With r²SCAN+D3(BJ), we obtain for a tantalum substitutional on hafnium in HfY2O5 (C2/c) (sublattice concentration 1/4) a calculated widest DOS gap near the Fermi level EF of 3.981 eV and a calculated electronic gap between occupied and empty levels of 0.785 eV. In experiments on undoped AgCuS (room-temperature orthorhombic (beta), Cmc21), the band gap is 1.25 eV (powder, 300 K, diffuse reflectance). Calculations on a neutral copper antisite on the silver site in silver copper sulfide (AgCuS) (Cmcm) (24-atom simulation cell) with GAM yield a calculated widest DOS gap near the Fermi level EF of 0.460 eV and a calculated electronic gap between occupied and empty levels of 0.460 eV.